First-principles data

When Cs3LuCl3Br3 [R3m] (at 1 GPa) is calculated with DFT-PBE, the calculated smallest direct gap is 4.515 eV.
When SnGeTiSiO8 [Imm2, No. 44] is calculated with DFT-PBE, the calculated smallest direct gap is 1.899 eV.
Experiment gives BiBr0.5I0.5 (alloy, C2/m) a band gap of 0.1 eV (77 K, laser ARPES on cleaved). When Bi2IBr [Cm, No. 8] (applied [100]–[010] shear of +1.5%) is calculated with HSE06@PBE, the calculated smallest direct gap is 0.829 eV.
We ran DFT-PBEsol on a sheet of W4S3O5 and found that its calculated smallest direct gap is 1.827 eV.
In the lab, unstrained BaTiO3 (P4mm) shows a smallest direct gap of 3.05 eV (298 K, optical absorption). We ran PBEsol0 on rhombohedral BaTiO3 (uniaxial strain ∥ [0001]: -1.5%, transverse dimensions constant) and found that its calculated smallest direct gap is 5.062 eV.
As measured, unstrained CuGaSSe (I-42d) has a band gap of 2.08 eV (experimental value quoted from Samanta). We ran RPBE on CuGaSSe [Cc, No. 9] (+1.2% biaxial strain parallel to (100)) and found that its calculated smallest direct gap is 0.325 eV.
When TaNbO5 [P21/m] (at 16 GPa) is calculated with hybrid DFT (HSE06), the calculated smallest direct gap is 4.136 eV.
We ran DFT-PBEsol on SiGe [Pmna, No. 53] (applied [100]–[010] shear of +4.5%) (remark: doubtful: the gap is so narrow that the bands may be crossed or inverted) and found that its calculated smallest direct gap is 0.378 eV.
We ran DFT (LDA) on ZrGeO4 [Pmn21, No. 31] (-1.5% biaxial strain parallel to (100)) and found that its calculated smallest direct gap is 2.150 eV.
We ran hybrid DFT (HSE06) on Ga2Al2SbAs3 [R3m, No. 160] and found that its calculated smallest direct gap is 0.491 eV.
We ran DFT-PBEsol on Ba3ZrTi2O9 [P4mm, No. 99] (+1% uniaxial strain parallel to [100]) and found that its calculated smallest direct gap is 1.973 eV.
When ZrNF [F-43m, No. 216] (uniaxial strain ∥ [001]: +1%, transverse dimensions constant) is calculated with GLLB-SC, the calculated smallest direct gap is 6.190 eV.
We ran HSE06@PBE on GeSnO4 [Cmmm, No. 65] and found that its calculated smallest direct gap is 2.761 eV.
We ran hybrid DFT (HSE06) on La3YO6 [Cm, No. 8] and found that its calculated smallest direct gap is 5.520 eV.
When HfSe2 (1T, P-3m1) is measured, the smallest direct gap is 2.02 eV (reflectivity). We ran DFT-PBEsol on HfSe2 [P42/nmc, No. 137] (remark: doubtful: the gap is so narrow that the bands may be crossed or inverted) and found that its calculated smallest direct gap is 0.193 eV.
When Cs2Ca2Cl5Br [Cmmm, No. 65] is calculated with PBE0@PBE, the calculated smallest direct gap is 7.205 eV.
We ran DFT (r2SCAN) on SiGe7 [Cm, No. 8] and found that its calculated smallest direct gap is 0.193 eV.
We ran DFT (r2SCAN) on Sb2AlAs3 [P3m1, No. 156] (remark: doubtful: it relaxed to a cell whose proportions differ from the given one's by over 8%) and found that its calculated smallest direct gap is 0.376 eV.
When Sr2AlTaO6 [P4/mmm] (-1% uniaxial strain along [100]) is calculated with HSE06@PBE, the calculated smallest direct gap is 3.587 eV.
When Sr2H3I [P-3m1, No. 164] (+1% uniaxial strain parallel to [1-100]) is calculated with DFT (LDA), the calculated smallest direct gap is 2.320 eV.
When BaI2 [P-3m1, No. 164] is calculated with HSE06@PBE, the calculated smallest direct gap is 4.794 eV.
We ran GW (G0W0@PBE) on alpha-cristobalite-like CO2 [P41212] (-3.6% biaxial strain in the (001) plane) and found that its calculated smallest direct gap is 9.894 eV.
When γ-MgH2 [Pbcn, No. 60] is calculated with DFT-PBEsol, the calculated smallest direct gap is 3.528 eV.
When NaLiS2 [P63/mmc] (-3% biaxial strain in the (0001) plane) is calculated with DFT-PBEsol, the calculated smallest direct gap is 0.607 eV.
We ran AM05 on cubic RbPbI3 [Pm-3m, No. 221] and found that its calculated smallest direct gap is 1.348 eV.
We ran HSE06@PBE on α-CsSnI3 [Pm-3m, No. 221] and found that its calculated smallest direct gap is 0.955 eV.
In the lab, unstrained SiO2 (P42/mnm) shows an optical gap of 8.75 eV (single crystal, 290 K, optical absorption threshold). We ran DFT-PBEsol on SiO2 [Fddd, No. 70] (+1.2% uniaxial strain parallel to [001]) and found that its calculated smallest direct gap is 5.576 eV.
When Mg2ZnSSe2 [I-4m2, No. 119] is calculated with DFT-PBEsol, the calculated smallest direct gap is 1.915 eV.
When InGa3Se4 [P3m1] (on the lattice of InGa3S4) is calculated with hybrid DFT (HSE06), the calculated smallest direct gap is 2.179 eV.
We ran DFT-PBE on α-LiAlO2 (at a pressure of 3 GPa) and found that its calculated smallest direct gap is 6.514 eV.
In the lab, BaF2 (Fm-3m) shows a smallest direct gap of 11.0 eV (fluorite, single crystal, Γ15-Γ1 interband transition, above exciton peak, reflection spectra). When cubic BaF2 [Fm-3m, No. 225] is calculated with B3LYP, the calculated smallest direct gap is 9.199 eV.
When unstrained Li3TaO4 (alloy, Fm-3m) is measured, the smallest direct gap is 4.95 eV (diffuse reflectance). We ran hybrid DFT (HSE06) on Li3TaO4 [Pmn21, No. 31] (uniaxial strain ∥ [001]: +1%, transverse dimensions constant) and found that its calculated smallest direct gap is 7.199 eV.